Compound  Symmetry  Case  Method  Cell volume per atom [Å3/atom]  expt.
AlScInN3  P2/m  -  r²SCAN  10.8  -
vacancy-ordered double perovskite Rb2TiCl6  Fm-3m, no. 225  -  MS1  29.4  volume = 27.13 Å³/atom (diffraction)
La2RhNiB2N2  P-4m2  -  HSE  13.3  -
monoclinic Cu2Sc2S3Te  C2, no. 5  -  r²SCAN+SOC  19.8  -
monoclinic Cs2SnCl4Br2  C2/m, no. 12  -  vdW-DF2  34.5  -
rhombohedral Li2CaPbBr6  R3, no. 146  -  PET-OMAD-S (machine-learned potential)  27.8  -
monoclinic BaAuO2  C2/m, no. 12  -  GGA-PBEsol  22.6  -
rhombohedral Cd3ZnS3Se  R3m, no. 160  -  GGA-PBEsol  24.0  -
tetragonal Mg2RuPtCu4  I4/mmm, no. 139  -  MS-B86bl  13.5  -
orthorhombic Ta2TiN3  Amm2, no. 38  -  optB86b-vdW  10.5  -
CsYSSe  R3m  -  HSE  30.8  -
cubic AlTe  Fm-3m, no. 225  -  LDA  23.7  -
tetragonal IrPt4  I4/m, no. 87  -  OFR2  14.9  -
Rh2CdSn3  Fmmm  -  PET-MAD-S 1.6 (machine-learned potential)  21.5  -
tetragonal Ca3MgRh4N4  I-42m, no. 121  -  HSE  15.4  -
cubic antiperovskite Ca3AuN  -  -  optB88-vdW  22.3  volume = 22.42 Å³/atom (diffraction)
tetragonal ordered Sn0.375Si0.625  I-42m, no. 121  -  r²SCAN  25.2  -
Sr2IrCd  Cm  +0.75% biaxial strain in the (001) plane  HSE  36.1  -
cubic ZrV3C4  Pm-3m, no. 221  -  GFN1-xTB (tight binding)  9.6  -
rhombohedral Li4NCl  R-3m, no. 166  -  LDA  11.9  -
orthorhombic Sn2Ge2SSe2Te  Pmm2, no. 25  -  PET-MAD-S 1.6 (machine-learned potential)  26.4  -
hexagonal RbScO2  P63/mmc, no. 194  P = 4.5 GPa  PET-OMAD-S (machine-learned potential)  13.8  RbScO2 (P63/mmc) at ambient pressure: volume = 14.63 Å³/atom (diffraction)
Ag2InGaO4  P-3m1  -  GGA-PBEsol  13.2  -
trigonal Ti3HfAl2C2  P3m1, no. 156  -  OFR2  14.4  -
La2InGe  Amm2  -  GGA-PBEsol  28.7  -
Ti2InC MAX phase  -  [0001] axis strained uniaxially by -1.5%  r²SCAN+SOC  14.8  -
CuCd2  Fm-3m  -  HSE  20.8  -
tetragonal Rh5Ni  P4/mmm, no. 123  P = 4 GPa  r²SCAN  13.0  -
orthorhombic ordered PbSe0.75Te0.25  Cmmm, no. 65  -  HSE12  30.6  -
tetragonal CuPS3  P42/mnm, no. 136  -  PET-MAD-S 1.6 (machine-learned potential)  21.1  -
BaLaCu2Ge2  P4mm  -  HSE12s  24.0  -
WMo2Mn  F-43m  -  HSE  14.3  -